[r2SCAN meta-GGA] BLiSi [F-43m, #216]: ΔE_f = -0.18 eV/atom
[r2SCAN+rVV10] La4Mg2N4S [P-3m1, #164]: ΔR between polarizations at 555 nm = 8 points
[r2SCAN meta-GGA] RbTaO3 (rubidium tantalate) [R3m, #160], (10-11) face (remark: may be polar): E_surf = 0.98 J m-2
[HSE06 hybrid DFT] As2Pt3Se9 [P31m, #157], carriers: electrons: HSE06 electron effective mass along the lightest direction = 0.92 mₑ, effective mass m* of electrons along the axis of largest mass from the HSE06 hybrid functional = 1.56 mₑ, assured m*_DOS,e (HSE06) = 1.41 mₑ, HSE06 Fermi surface complexity factor for electrons = 6.1, assured n-type complexity factor calculated with the HSE06 hybrid functional = 1.1, minimum same-k energy spacing from the lowest conduction band to the next near the conduction band minimum in HSE06 = 0.04 eV
[a learned potential, harmonic, on a structure that the potential relaxed and DFT didn't] PSiTaW [Imm2, #44]: frequency of the softest zone-centre optic mode with a machine-learning interatomic potential (negative when imaginary) = 138 cm^-1, highest zone-centre mode wavenumber from an ML force field neglecting LO/TO splitting = 421 cm^-1, MLIP-predicted frequency of the softest cell-doubling mode (negative for an unstable mode) = 61 cm^-1, frequency of the most unstable phonon mode with a machine-learned interatomic potential (negative, or 0 if all modes are stable) = 0 cm^-1, highest phonon wavenumber calculated with a machine-learning force field = 458 cm^-1, ⟨ω_ph⟩ (ML potential) = 261 cm^-1
[r2SCAN+rVV10] BiO9V3 [C2/m, #12]: atomic volume = 12.6 A^3/atom
[r2SCAN+U] BaFe2O4 (barium monoferrite) [P21, #4]: calculated energy gap = 3.59 eV
[r2SCAN+U] MoO8V2 [Pmn21, #31], no spin: atomic volume = 13.3 A^3/atom; vs experiment: MoO8V2 (Cmm2): volume 13.18 Å³/atom (diffraction)
[Boltzmann equation in PET-MAD, on a structure that the potential relaxed and DFT didn't] Sr2PbSi3O9 [P-1], temperature: 300: isotropic average of the lattice thermal conductivity κ_l at 300 K from MLP-based BTE calculations = 1.39 W/(m K), highest principal lattice thermal conductivity at 300 K from the Peierls–Boltzmann equation with a machine-learned force field = 2.08 W/(m K), MLIP-BTE phonon thermal conductivity at 300 K, minimised over all directions = 0.92 W/(m K), ratio of largest to smallest principal lattice thermal conductivity at 300 K from the phonon Boltzmann equation with a machine-learnt potential = 2.27, average isotopically pure lattice thermal conductivity at 300 K (BTE, machine-learning potential) = 1.39 W/(m K), average phonon linewidth-to-frequency ratio at 300 K from the Boltzmann transport equation with a machine-learned interatomic potential = 2.67 %
[HSE06 hybrid DFT] YB3O6 [R3]: atomic volume = 8.1 A^3/atom
[Boltzmann equation in the hybrid HSE06] La3O6V [Cmc21, #36], temperature: 300: average phonon linewidth as a percentage of frequency at 300 K from a BTE calculation at the HSE06 level = 3.24 %, relative weight of the Wigner coherence term in κ_lat at 300 K (BTE with the HSE06 hybrid functional) = 18.76 %
[r2SCAN meta-GGA] HfO8Ti3 [P-1, #2]: aa component of the lattice thermal conductivity tensor at 300 K (BTE with r2SCAN force constants) = 4.10 W/(m K), κ_lat,b (300 K, BTE, r2SCAN) = 3.74 W/(m K), r2SCAN BTE lattice thermal conductivity along c at 300 K = 3.91 W/(m K), phonon mean free path at 50% cumulative lattice thermal conductivity at 300 K (BTE, r2SCAN) = 14.5 nm, lattice contribution to the thermal conductivity at 300 K (directional average, single isotope per element, r2SCAN + BTE) = 3.92 W/(m K), four-phonon contribution to the total scattering rate of heat-carrying phonons at 300 K (BTE, r2SCAN) = 8.3 %
[r2SCAN+U] Ge2WO6 [P42/mnm]: largest atomic magnetic moment = 0.92 μB, net magnetization = 0.00 T, E(lowest non-FM order) − E(FM) = -15 meV per magnetic atom
[rev-vdW-DF2] MoSe10Ta4 [P-3m1, #164]: magnetic moment per atom = 0.00 μB per atom
[Boltzmann transport at a constant relaxation time (r2SCAN's bands fitted to HSE06's, with spin-orbit coupling)] PbBiSbTe [R3m], temperature: 300, bands: hse06, doping: 19: p-type Seebeck coefficient S (10¹⁹ cm⁻³, 300 K, CRTA) = 82 uV/K, hole conductivity effective mass at 300 K and a carrier concentration of 10¹⁹ cm⁻³ = 0.09 mₑ, hole Fermi-surface complexity factor (carrier density 10¹⁹ cm⁻³, T = 300 K) = 9.5, maximum p-type power factor at 300 K (τ = 10 fs) = 9.1 μW/(cm K²), peak thermoelectric power factor (PF) for holes along the most favourable axis at 300 K with a constant relaxation time of 10 fs = 13.0 μW/(cm K²), thermoelectric power factor (PF) anisotropy ratio, best/worst axis, with hole doping optimised for the best axis (T = 300 K) = 6.1
[r2SCAN meta-GGA] Ge2S3SeSn2 [Pm, #6]: energy of the next band above the CBM at the same k-point, relative to the CBM = 0.20 eV, closest approach in energy of the top valence band to the next lower band around the VBM = 0.20 eV, hole effective mass in the lightest direction = 0.26 mₑ, maximum eigenvalue of the hole effective-mass tensor = 2.64 mₑ, magnitude of the exchange splitting of the valence band edge = 0.00 eV, energy separation between the highest and second-highest valence bands at the VBM k-point = 0.57 eV
[r2SCAN+rVV10] Hg8S [P-62m, #189]: D_calc = 12.37 g/cm^3, cohesive energy per atom = 0.95 eV/atom, DOS at the Fermi level = 0.301 per eV per atom
[r2SCAN meta-GGA] BeS2Zn (010) surface [Pna21, #33]: IP = 6.56 eV
[r2SCAN meta-GGA] CaO5Tl8 [R-3m, #166]: calculated energy gap = 0.94 eV
[r2SCANh] Ga5H4LiP8Zn2 [I-4m2, #119]: ε_s = 10.0
[a learned potential, harmonic, on a structure that the potential relaxed and DFT didn't] BBaFO4Ti [P1, #1]: frequency of the softest zone-centre optic mode with a machine-learning interatomic potential (negative when imaginary) = 106 cm^-1, highest zone-centre mode wavenumber from an ML force field neglecting LO/TO splitting = 1262 cm^-1, MLIP-predicted frequency of the softest cell-doubling mode (negative for an unstable mode) = 30 cm^-1, frequency of the most unstable phonon mode with a machine-learned interatomic potential (negative, or 0 if all modes are stable) = 0 cm^-1, highest phonon wavenumber calculated with a machine-learning force field = 1430 cm^-1, ⟨ω_ph⟩ (ML potential) = 443 cm^-1
[r2SCAN meta-GGA] GaGe2Si4As [R3m]: elastic shear modulus = 60 GPa, modulus of elasticity in tension = 145 GPa
[r2SCAN+U] Nb2Ni4O9 [P3c1, #158]: D_calc = 5.91 g/cm^3, formation energy ΔE_cp relative to the most competing phases = 45 meV atom⁻¹
[HSE06 hybrid DFT] Ca2O10Si2SnTi [P-1, #2]: ΔE_f = -2.88 eV/atom